DFT results

When Au5Al in R32 is calculated with PBEsol, the density of states N(E) averaged over approximately E_F ± 0.2 eV is 0.330 states/eV per atom. We ran RPBE on GaAlNAs in P3m1 and found that its density of states N(E) averaged over approximately E_F ± 0.2 eV is 0.100 states/eV per atom. We ran WC on B2 ZrRu in Pm-3m (at 4 GPa) and found that its volume per atom is 17 A^3/atom. When ZrRu (Pm-3m) at ambient pressure is measured, the volume is 17.16 Å³/atom (diffraction). When TiV2NbO8 in Pm (-1% biaxial strain in the (010) plane) is calculated with PBEsol, the volume per atom is 17 A^3/atom. When Ti5Nb2NiSi8 in Pm is calculated with r2SCAN, the volume per atom is 15 A^3/atom. We ran PBE on MgAg2In in Fm-3m (uniaxially strained by -4.5% along [111], zero transverse strain) and found that its average nearest-neighbor distance ⟨d_NN⟩ is 2.792 Å, its shortest Ag–neighbor distance in the first coordination shell is 2.784 Å and its first-shell Ag bond distance (max.) is 2.922 Å. We ran r2SCAN on ZrCo3B2 in P6/mmm (remark: doubtful: it includes the strain energy of another functional's geometry) and found that its ΔH_f is -0.5 eV atom⁻¹. We ran revTPSS on NbRe2 in I4/mmm and found that its density of states N(E) averaged over approximately E_F ± 0.2 eV is 0.809 states/eV per atom. We ran PBEsol+D3(BJ) on PbSnI6 in R3 and found that its ΔH_f is -0.9 eV atom⁻¹. When In2GaAlN4 in Pm (+1% uniaxial deformation along [010]) is calculated with LDA, the hole eff. mass (directional harmonic avg.) is 0.361 m_e, the strain energy is 0.792 meV atom⁻¹ and the stress along the uniaxial loading direction (positive for tension) is 1.954 GPa. We ran PBEsol on Ta4FeTe4Se4 in F-43m (remark: not the ground state) and found that its highest spin magnetic moment among all atomic sites is 2.907 μB. We ran LDA on SnSi3C2Ge2 in P3m1 and found that its density of states N(E) averaged over approximately E_F ± 0.2 eV is 0.226 states/eV per atom. We ran PET-MAD-S 1.6 (machine-learned potential) on InAlPAs in P3m1 (remark: without LO-TO splitting) and found that its highest-frequency Γ mode without LO–TO splitting is 404 cm-1. We ran PBE on NaH2OCl in Cmcm and found that its calculated direct gap E_g,dir is 5.227 eV. We ran PBE+D3(BJ) on TaSnS3Se in P3m1 and found that its density of states N(E) averaged over approximately E_F ± 0.2 eV is 0.450 states/eV per atom. We ran r2SCAN on Ba2ZrSnO6 in P4/mmm and found that its electron band mass is 0.40 m_e. We ran HSE06 on K3NaFeCl6 in R-3m and found that its calculated band gap is 3.8 eV. We ran MACE-MPA-0 (machine-learned potential) on LaSb2 in Cmce and found that its volume per atom is 31 A^3/atom. We ran rigid-ion Morse (force field) on cubic BaTiO3 (+3% (001) biaxial strain) and found that its volume per atom is 13 A^3/atom. In experiments on unstrained BaTiO3 (Pm-3m), the volume is 12.87 Å³/atom (diffraction). We ran r2SCAN+rVV10 on half-Heusler NbFeSb and found that its volume per atom is 17 A^3/atom. We ran HSE06@PBE on t-HfO2 (-3.6% (100) biaxial strain) and found that its calculated direct gap E_g,dir is 6.248 eV. Measurements on unstrained HfO2 (phase not stated) find a smallest direct gap of 5.9 eV. When Sn2GeSiTe8 in P-42m is calculated with PBEsol, the ΔH_f is 0.1 eV atom⁻¹. When CrGeTe2 in Pnnm (+0.8% biaxial strain in the (001) plane) is calculated with PBE, the a is 6.854 Å, the lattice parameter b is 7.372 Å, the unit-cell edge length c is 4.067 Å, the crystal density is 6.138 g/cc, the average nearest-neighbor distance ⟨d_NN⟩ is 2.875 Å and the shortest Ge–neighbor distance in the first coordination shell is 2.943 Å. We ran r2SCAN on Cr2VWMn4 in R-3m (remark: doubtful: it includes the strain energy of another functional's geometry) and found that its ΔH_f is 0.3 eV atom⁻¹.